Computed values

With PBEsol, we obtain for Cd3SSeTe (P3m1) a mean atomic volume of 28.8 A^3/atom.

Calculations on GaAlNP (P3m1) with PET-OMat-S (machine-learned potential) yield a mean atomic volume of 15.4 A^3/atom.

Calculations on Ga₂BP₃ (Imm2) ((001)-plane biaxial strain: +3%) with PBEsol yield a mean atomic volume of 17.5 A^3/atom.

Calculations on Ga₃Sb₂As (P3m1) with r2SCAN yield a mean atomic volume of 26.9 A^3/atom.

With MACE-MPA-0 (machine-learned potential), we obtain for MgZnSSe (P3m1) ((0001)-plane biaxial strain: -1.2%) a mean atomic volume of 23.2 A^3/atom.

With r2SCAN, we obtain for HfW₂Ge₃Si₃ (I4mm) a mean atomic volume of 15.0 A^3/atom.

With PBE, we obtain for TaMoN₂ (P6̄m2) a mean atomic volume of 10.6 A^3/atom.

With GFN1-xTB (tight binding), we obtain for InAlP₂ (P4̄m2) (uniaxially strained by +1% along [001]) a mean atomic volume of 23.8 A^3/atom.

With PBEsol, we obtain for TiMo₂Co₂Si₃ (Cmcm) a mean atomic volume of 12.9 A^3/atom.

Calculations on Ba₃Ti₂SnO₉ (Cmmm) (uniaxially strained by +1.2% along [100]) with PBE yield a mean atomic volume of 13.6 A^3/atom.

Calculations on CoCuIn (P3m1) ((0001)-plane biaxial strain: -1%) with MACE-MPA-0 (machine-learned potential) yield a mean atomic volume of 14.2 A^3/atom.

With PBEsol, we obtain for CaPbZrTiO₆ (Pm) a mean atomic volume of 13.3 A^3/atom.

Calculations on Mo₂S₃Se (P3m1) (uniaxially strained by -0.5% along [112̄0]) with GFN1-xTB (tight binding) (remark: doubtful: it relaxed to a cell whose proportions differ from the given one's by over 8%) yield a mean atomic volume of 18.4 A^3/atom.

With PBEsol, we obtain for B2 ScAl (Pm3̄m) ((111)-plane biaxial strain: +3%) a mean atomic volume of 19.8 A^3/atom.

Calculations on MgZrOs₂C₄ (P4mm) with PET-OMAD-S (machine-learned potential) yield a mean atomic volume of 11.9 A^3/atom.

With PBE, we obtain for Pt₂Ni₂SiGe₃ (Pm) a mean atomic volume of 15.1 A^3/atom.

Calculations on ScTaPd6 (P4/mmm) (+1.5% uniaxial strain along [110]) with PET-OMat-S (machine-learned potential) yield a mean atomic volume of 15.9 A^3/atom.

Calculations on double perovskite La₂CrFeO₆ (R3̄) (uniaxially strained by +1.5% along [11̄00]) with MACE-MPA-0+D3(BJ) (machine-learned potential) yield a mean atomic volume of 12.3 A^3/atom.

With r2SCAN, we obtain for Pb₂ZrSnO₆ (Pmm2) a mean atomic volume of 14.2 A^3/atom.

With PBE, we obtain for Hf₃ZrO₈ (I4̄2m) ((100)-plane biaxial strain: +1.2%) a mean atomic volume of 11.5 A^3/atom.

Calculations on Co4GeSi3 (P21) (+0.5% uniaxial strain along [001]) with PET-OMat-S (machine-learned potential) yield a mean atomic volume of 11.3 A^3/atom.

With r2SCAN+D4, we obtain for Ga₃AlO₆ (R3) ((0001)-plane biaxial strain: -0.8%) a mean atomic volume of 9.2 A^3/atom.

With PET-OMAD-S (machine-learned potential), we obtain for Cd₃Zn₃SSe₅ (P3m1) a mean atomic volume of 24.6 A^3/atom.

With PET-MAD-S 1.6 (machine-learned potential), we obtain for tetragonal K₂TeBr₆ a mean atomic volume of 34.2 A^3/atom. When K2TeBr6 (Fm-3m) is measured, the volume is 34.47 Å³/atom (diffraction).

With PBEsol, we obtain for EuH₂ (Pnma) a mean atomic volume of 12.4 A^3/atom. Measurements on EuH2 (Pnma) find a volume of 14.20 Å³/atom (diffraction).

Calculations on WGe₂ (I4/mmm) with PBE+D3(BJ) yield a mean atomic volume of 15.0 A^3/atom.

Calculations on LaMnCu (Imma) with MACE-MPA-0 (machine-learned potential) (remark: not the ground state) yield a mean atomic volume of 18.9 A^3/atom.

Calculations on Ti₂W₂AlC₃ (P3m1) ((0001)-plane biaxial strain: +0.5%) with r2SCAN yield a mean atomic volume of 12.0 A^3/atom.

With r2SCAN, we obtain for TaGeC2 (P3m1) (P3m1 order with 12% unlike pairs) a mean atomic volume of 13.0 A^3/atom.

Calculations on InAl3P2As2 (Pm) (+1.6% biaxial strain in the (001) plane) with PBE yield a mean atomic volume of 24.0 A^3/atom.

Calculations on Ca₃CTe (Pm3̄m) with PET-MAD-S 1.6 (machine-learned potential) yield a mean atomic volume of 24.9 A^3/atom.

With LDA, we obtain for ferroelectric LiTaO₃ (uniaxially strained by -0.5% along [112̄0]) a mean atomic volume of 10.2 A^3/atom. Experimentally, unstrained LiTaO3 (R3c) has a volume of 10.57 Å³/atom (293 K, diffraction).